DFT results

LDA gives Rb2TiBr2Cl4 [I4/mmm] (remark: doubtful) a hole effective mass (harmonic mean over directions) of 1.302 m0.
HISS+SOC predicts that tetragonal AgCu2SbSe4 [I-42m] (on the lattice of AgCu2PSe4) has a theoretical lowest direct bandgap of 0.764 eV.
MACE-MPA-0 (machine-learned potential) predicts that tetragonal NbV2Au3 [P4/mmm] has an average volume per atom of 16.5 Å³ per atom.
r2SCAN+SOC predicts that trigonal TiNb2Si2C5 [P3m1] has a formation energy per atom of -0.15 eV/atom.
rVV10 gives monoclinic Mo2WSe6 [Cm] (at 1 GPa) a theoretical lowest direct bandgap of 0.972 eV.
PBEsol predicts that cubic zirconium monosilicide [F-43m] has a total-energy difference E − E_Cmcm of 1512 meV/atom.
HSE06 gives hexagonal YScCO [P6_3mc] a lowest optical-branch frequency at the BZ center (negative for an imaginary mode) of 81.52 cm⁻¹.
HSE06 gives TaB [Cmcm] (+1.6% biaxial strain in the (001) plane, other dimensions held) (remark: without LO-TO splitting) an ω_max(Γ) of 604 cm⁻¹.
r2SCAN gives tetragonal AlPd2 [I4/mmm] an average volume per atom of 14.3 Å³ per atom.
SOGGA11 predicts that Sn3S4Se2 [P3m1] has a hole effective mass (harmonic mean over directions) of 0.606 m0.
rSCAN gives MgHg4SeTe4 [R3m] a theoretical energy gap of 0.00 eV.
EAM (force field) gives tetragonal Cu8Ag [I4/mmm] (remark: without LO-TO splitting) an ω_max(Γ) of 226 cm⁻¹.
HSE06 gives KRb3Pd2O4 [Cm] a theoretical energy gap of 3.09 eV.
HSE06 gives rhombohedral In2Al5Sb4As3 [R3m] (at 3 GPa) an average volume per atom of 26.8 Å³ per atom.
r2SCAN+D3(BJ) gives tetragonal Ga2SiSe [I-42d] an εs of 14.0.
r2SCAN predicts that rhombohedral In2Ga2AlAs5 [R3m] has an average volume per atom of 25.0 Å³ per atom.
PET-OMAD-S (machine-learned potential) gives 3C-silicon carbide [F-43m] an average volume per atom of 10.3 Å³ per atom. Experimentally, it has a volume of 10.35 Å³/atom (diffraction).
r2SCAN predicts that orthorhombic NbIn3 [Fmmm] has a near-Fermi-level density of states (DOS, window half-width ≈ 0.4 eV) of 0.220 states/eV per atom and a maximum zone-centre vibrational frequency of the computational cell of 190.3 cm⁻¹.
PBEsol gives NiSnF6 [R-3] (at 2.5 GPa) an average volume per atom of 12.1 Å³ per atom. Experimentally, NiSnF6 (R-3) at ambient pressure has a volume of 13.18 Å³/atom (diffraction).
GFN1-xTB (tight binding) gives Ga2AlPAs2 [I-4m2] (-0.8% biaxial strain in the (001) plane) a total energy per atom referenced to zero strain of 0.833 meV/atom and an average of the two in-plane principal stresses (tension taken as positive) of -0.747 GPa.
LDA gives rhombohedral SnB2TiO6 [R-3] (+1.6% biaxial strain in the (11-20) plane, other dimensions held) a theoretical energy gap of 2.10 eV.
MACE-MPA-0 (machine-learned potential) gives tetragonal MgAl4 [I4/m] a formation energy per atom of 0.02 eV/atom.
HISS gives rhombohedral BaSrAuGe [R3m] (on the lattice of BaSrCuGe) a theoretical energy gap of 0.00 eV.
MACE-MPA-0 (machine-learned potential) predicts that tetragonal Ca3Sc2O6 [I4/mmm] has a lowest optical-branch frequency at the BZ center (negative for an imaginary mode) of -110.3 cm⁻¹.
r2SCAN gives YRu2GeSi [I4mm] (+1% biaxial strain in the (001) plane) a lowest optical-branch frequency at the BZ center (negative for an imaginary mode) of 125.2 cm⁻¹.
LDA (VWN) predicts that monoclinic Cu5In [C2/m] (+3% biaxial strain in the (001) plane) has a near-Fermi-level density of states (DOS, window half-width ≈ 0.2 eV) of 0.319 states/eV per atom.
PBEsol gives tetragonal Cu2GaAlSe4 [I-42m] a theoretical energy gap of 0.21 eV. As measured, CuAl0.5Ga0.5Se2 (alloy) has a band gap of 2.21 eV (single crystal, 10 K, from A exciton series, wavelength-modulated reflectivity).
PET-OMat-S (machine-learned potential) predicts that tetragonal Fe2AlGe [P4/mmm] has an average volume per atom of 11.7 Å³ per atom.
LAK gives hexagonal BaNi3Li2 [P6/mmm] an average volume per atom of 16.8 Å³ per atom.
PBEsol gives hexagonal ZrMgSi [P-6m2] a Debye temperature (elastic) of 398.2 K.
HSE06 predicts that rocksalt cadmium sulfide [Fm-3m] (+1% uniaxial strain along [110]) has a theoretical energy gap of 1.19 eV. When unstrained CdS (phase not stated) is measured, the band gap is 2.43 eV (298 K, direct, bulk value).
LDA gives tetragonal Fe4RuIrAl6 [I4/mmm] a near-Fermi-level density of states (DOS, window half-width ≈ 0.4 eV) of 0.927 states/eV per atom, a spin polarization near the Fermi level of -40.20 % and a maximum local spin moment of 0.712 μB.